DFT results

[PBE+D3(BJ)] ordered Bi2Se1.5STe0.5 (space group Cm): V/N = 28 Å³/atom
[TPSS] Nb2W2Mo (space group Cm): density of electronic states g(E) within roughly 0.4 eV on either side of the Fermi level = 0.554 states/eV per atom
[WC] PdSn4(110) (space group Ccce), 11.2 Å slab (remark: doubtful: it includes the strain energy of another functional's geometry): surface energy γ = 0.7 J/m^2
[DFT-PBE] ordered Ge0.5Si4.5C (space group Pm), neutral Si-on-C antisite (Si_{C}) (site 1 of 2), supercell size: 24 atoms: density of electronic states g(E) within roughly 0.4 eV on either side of the Fermi level = 0.092 states/eV per atom
[DFT (LDA)] ordered MoS1.5Se0.5 (space group C2/m): V/N = 18 Å³/atom
[DFT-PBE] TiMo(100) (space group Cmmm), 7.9 Å slab: WF = 3.6 eV
[rev-vdW-DF2] Sc2AlIn3N6 (space group Cm): theoretical band gap E_g = 1.3 eV
[DFT-PBE] AgAl3 (space group P4/mmm), neutral Al vacancy (next to 12 Al), under -1% of biaxial strain in the (001) plane, 32-atom cell, Ag-rich: formation energy = 0.8 eV
[PBE+D3(BJ)] xenotime-type LuPO4, neutral P-on-Lu antisite defect, simulation box of 36 atoms: theoretical largest energy gap near the Fermi level = 4.570 eV, theoretical ε(lowest unoccupied) − ε(highest occupied) = 4.570 eV [lab value: undoped LuPO4 (I41/amd): optical gap = 8.6 eV (host exciton creation energy)]
[r²SCAN+D3(BJ)] HfTaTe4 (space group P2/m) (remark: doubtful): density of electronic states g(E) within roughly 0.2 eV on either side of the Fermi level = 0.489 states/eV per atom
[revPBE] ordered AlP0.5As0.5 (space group R3m): hole eff. mass (directional harmonic avg.) = 0.291 m0
[PBE+D3(BJ)] Zn2PI (space group R3m): C13 = 9.74 GPa, C33 = 44.13 GPa, C44 = 2.97 GPa, Hill-averaged Poisson ratio = 0.340
[DFT-PBE] InGaScAlO6 (space group R3): V/N = 11 Å³/atom
[PBE+D3] GaAs (gallium monoarsenide) (space group I-4m2), Zn dopant on a Ga site (Zn_{Ga}), doped at 1 in 16, biaxially strained by -3% in the (001) plane (remark: doubtful: it includes the strain energy of another functional's geometry): ΔE_sub = 0.4 eV
[DFT-PBEsol] Al2S3 (space group R-3c), (10-10) surface, 7.0 Å film: avg. NN distance r_NN = 2.257 angstrom, film thickness t from the outermost nuclear positions = 5.949 angstrom, separation of the closest pair of atoms = 2.187 angstrom
[DFT-PBEsol] Li3AlGa2O6 (space group C2/m): V/N = 9 Å³/atom
[PBE+rVV10L] LaB12 (space group Fm-3m): density of electronic states g(E) within roughly 0.4 eV on either side of the Fermi level = 0.087 states/eV per atom
[DFT (LDA)] lautite (CuAsS): density of electronic states g(E) within roughly 0.4 eV on either side of the Fermi level = 0.080 states/eV per atom
[HSE06@PBE] Cd2In2O5 (space group P-3m1), freestanding sheet, 1L: theoretical minimum direct band gap = 1.967 eV
[HSEsol] Zn6S5Te (space group Cm), In dopant on a Zn site (In_{Zn}) (site 5 of 6), 1/12 substitution (remark: doubtful): theoretical largest energy gap near the Fermi level = 0.794 eV, cell spin magnetic moment = 0.000 μB, largest local magnetic moment (spin contribution) = 0.000 μB
[PET-OMat-S+D3(BJ) (machine-learned potential)] Ga3P3H2 (space group R3m), freestanding sheet, N = 2 layers: cleaving energy = 0.3 J/m^2
[DFT-PBE] NiCuAl (space group Imm2): density of electronic states g(E) within roughly 0.2 eV on either side of the Fermi level = 0.474 states/eV per atom, Fermi velocity averaged over the Fermi surface = 6.218 10⁵ m/s, Voigt–Reuss–Hill shear modulus = 45.86 GPa, VRH-averaged elastic modulus E = 124.6 GPa, Hill-averaged Poisson ratio = 0.359, isotropic aggregate V_P = 5.547 km/s
[DFT-PBEsol] Lu2SO2 (space group Ima2): hole eff. mass (directional harmonic avg.) = 1.771 m0, Voigt–Reuss–Hill shear modulus = 55.06 GPa, VRH-averaged elastic modulus E = 144.0 GPa, highest Γ-point phonon frequency of the simulation cell = 556.8 cm⁻¹, Hill-averaged Poisson ratio = 0.308, isotropic aggregate V_P = 4.809 km/s
[EAM (force field)] TiW2(0001) (space group P-3m1), 8.2 Å slab: surface energy γ = 2.8 J/m^2
[PET-OMat-S (machine-learned potential)] ordered Cd0.5Zn0.5Te(110) (space group I-42d), 11.1 Å slab: surface energy γ = 0.2 J/m^2
[HSEsol] Li4Cd2SiGeO8 (space group Pm), neutral Cd vacancy (site 1 of 2), 32-atom cell: theoretical largest energy gap near the Fermi level = 3.208 eV, theoretical ε(lowest unoccupied) − ε(highest occupied) = 0.525 eV, cell spin magnetic moment = 2 μB, largest local magnetic moment (spin contribution) = 0.456 μB
[DFT-PBE] CuInSe2 (space group R3m), (11-20) surface, 4.1 Å film: electron affinity χ = 4.2 eV [lab value: CuInSe2 (I-42d): electron affinity = 4.58 eV]
[DFT-PBE] Fe (elemental iron) (space group I4/mmm), neutral interstitial O (O_{i}), 32-site supercell, all Δμ = 0 relative to the elemental phases: formation energy = -0.2 eV
[RPBE] NiAl (nickel monoaluminide) (space group R-3m), (10-10) face, 6.2 Å slab (remark: doubtful: it includes the strain energy of another functional's geometry): surface energy γ = 1.3 J/m^2
[DFT-PBEsol] C (carbon) (space group Fd-3m), (110) face, d_slab = 20.1 Å, hydrogen termination: surface energy referenced to the bulk and molecular H2 = -0.798 J/m^2
[PET-OMat-S (machine-learned potential)] IrCo4(001) (space group C2/m), 5.4 Å slab: surface energy γ = 2.7 J/m^2
[DFT-PBE] HfPdSi(001) (space group Pnma), 15.2 Å slab: avg. NN distance r_NN = 2.580 angstrom, film thickness t from the outermost nuclear positions = 13.82 angstrom, separation of the closest pair of atoms = 2.471 angstrom